First-principles data

Calculations on cubic HgTe in F$\bar{4}$3m, cubic with r²SCAN+D3 yield an elastic stiffness coefficient c$_{33}$ of 52.4 GPa, an elastic stiffness coefficient c$_{44}$ of 20.4 GPa and an elastic stiffness coefficient c$_{66}$ of 20.4 GPa. In the lab, it shows a C44 of 20.4 GPa (single crystal, 290 K).
Calculations on chalcopyrite P$_2$SiZn in I$\bar{4}$2d, tetragonal with hybrid DFT (HSE06) yield a unit-cell edge length a of 5.403 Å and a c-axis length of 10.461 Å. In experiments on it, a = 5.4, c = 10.441 Å (chalcopyrite, 298 K).
Calculations on monoclinic O$_{11}$Pr$_2$Te$_4$ in C2/c, monoclinic with DFT (r2SCAN) yield a volume of 15.7 Å³/atom. Measurements on O11Pr2Te4 (C2/c) find a volume of 14.89 Å³/atom (diffraction).
With DFT (PBE), we obtain for α-NaFeO2-type BiKSe$_2$ a volume of 31.3 Å³/atom. When BiKSe2 (R-3m) is measured, the volume is 30.22 Å³/atom (298 K, diffraction).
With PBE0, we obtain for Ba2GdNbO6 in I4/m a calculated band gap E$_g$ of 5.35 eV.
With DFT (PBEsol), we obtain for monoclinic B$_5$BaKO$_9$ in P2$_1$/c, monoclinic a calculated E$_g$^dir of 5.14 eV.
Calculations on calcite (CCaO$_3$) with AM05 yield a unit-cell edge length a of 5.004 Å and a c-axis length of 17.070 Å. Experiment gives it a = 4.989, c = 17.044 Å (calcite, powder, 300 K, energy-dispersive XRD).
With hybrid DFT (HSE06), we obtain for tetragonal CuFeSe$_2$ in P$\bar{4}$2m, tetragonal a calculated band gap E$_g$ of 1.53 eV.
With B3LYP, we obtain for yellow-phase CsI$_3$Sn in Pnma, orthorhombic a volume of 50.9 Å³/atom. Experiment gives it a volume of 43.59 Å³/atom (300 K, diffraction).
Calculations on tetragonal CeCoIn$_5$ in P4/mmm, tetragonal with B3LYP yield a Ce spin moment of 1.05 μB and a Co spin moment of 1.82 μB.
Calculations on Cu2Sb-type Mn$_2$Sb with r²SCAN+D3 (remark: D3 may have made this false) yield a volume of 19.0 Å³/atom. Measurements on Mn2Sb (P4/nmm) find a volume of 18.17 Å³/atom (diffraction).
Calculations on antifluorite Li$_2$Te with hybrid DFT (HSE06) yield a unit-cell edge length a of 6.474 Å. Experimentally, Li2Te (Fm-3m) has a = 6.51 Å (cF12).